Calculated properties

HSE06 run on copper chromium disulfide (CuCrS2) (space group P6_3mc, No. 186) finished: enthalpy of formation = -0.8 eV atom⁻¹
r2SCAN+U run on chromium orthovanadate (CrVO4) (space group Cmm2, No. 35) finished: cell volume per atom = 10 A^3/atom; vs observed: CrVO4 (Cmcm): volume = 11.38 Å³/atom (diffraction)